{"compound": "tin selenide SnSe2", "space_group": "#122", "method": "PET-OMat-S (machine-learned potential)", "lowest zone-center optical phonon frequency (negative if imaginary) [cm-1]": 37.41}
{"compound": "La6N4TeS", "space_group": "C2/m", "method": "MACE-MPA-0 (machine-learned potential)", "V/N [Å^3/atom]": 21.9}
{"compound": "Lu2NiZn", "space_group": "Amm2", "method": "rev-vdW-DF2", "electronic density of states near the Fermi level (within about 0.2 eV) [states/eV per atom]": 0.775, "⟨v_F⟩ [10⁵ m/s]": 3.277}
{"compound": "ordered Si0.25Ge0.75", "space_group": "#160", "system": "+1.5% biaxial strain in the (0001) plane", "method": "GFN1-xTB (tight binding)", "V/N [Å^3/atom]": 24.2}
{"compound": "ordered Hg0.8Zn0.2S0.6Se0.4", "space_group": "#160", "method": "TM", "V/N [Å^3/atom]": 25.8}
{"compound": "intermetallic MgYScPt2", "space_group": "#119", "system": "+1% biaxial strain in the (001) plane", "method": "DFT-PBEsol", "V/N [Å^3/atom]": 20.5}
{"compound": "WC-type NbN", "space_group": "#187", "system": "-3% biaxial strain in the (10-10) plane", "method": "DFT (r2SCAN)", "V/N [Å^3/atom]": 10.4, "lab value": "unstrained NbN (P-6m2): volume 10.44 Å³/atom (diffraction)"}
{"compound": "intermetallic HfZr2Zn3Al6", "space_group": "#12", "method": "HSE03+SOC", "electronic density of states near the Fermi level (within about 0.4 eV) [states/eV per atom]": 0.235, "ΔE_mix vs. P4/mmm HfZnAl2 and P4/mmm ZrZnAl2 [meV atom⁻¹]": 0.105}
{"compound": "ordered In0.5GaAl0.5O3", "space_group": "#148", "system": "+1.5% biaxial strain in the (0001) plane, other dimensions held", "method": "HSE06+BSE", "refractive index at 589 nm including excitonic effects": 2.016}
{"compound": "ordered In0.5Ga0.5BSb2", "space_group": "#38", "method": "DFT (LDA)", "formation energy from the elements [eV atom⁻¹]": 0.35}
{"compound": "ordered Cs0.5RbK0.5S", "space_group": "#115", "system": "+1.2% uniaxial strain along [100]", "method": "PET-OMat-S+D3(BJ) (machine-learned potential)", "V/N [Å^3/atom]": 38.6}
{"compound": "B8 AlAs", "method": "WC", "V/N [Å^3/atom]": 18.1, "lab value": "AlAs (F-43m): volume 22.67 Å³/atom (diffraction)"}
{"compound": "Ir2SbAsSe2", "space_group": "#4", "method": "DFT-PBEsol", "calculated E_g [eV]": 0.97}
{"compound": "cobalt silicide Co2Si", "space_group": "#225", "system": "-2% biaxial strain in the (001) plane", "method": "DFT (r2SCAN)", "theoretical density [g/cm3]": 6.903, "average nearest-neighbor distance [Å]": 2.252, "min. Si–1NN distance [Å]": 2.252, "longest center-to-vertex distance in the Si coordination polyhedron [Å]": 2.252, "strain perpendicular to the (001) plane [%]": 2.444, "lab value": "unstrained Co2Si (Pnma): density 7.46 g/cm³ (X-ray)"}
{"compound": "intermetallic ZrPtAl", "space_group": "#189", "method": "WC", "calculated E_g [eV]": 0.00}
{"compound": "Mn2Fe7", "space_group": "P-31m", "method": "PET-OMat-S (machine-learned potential)", "remark": "not the ground state", "bulk modulus K [GPa]": 15}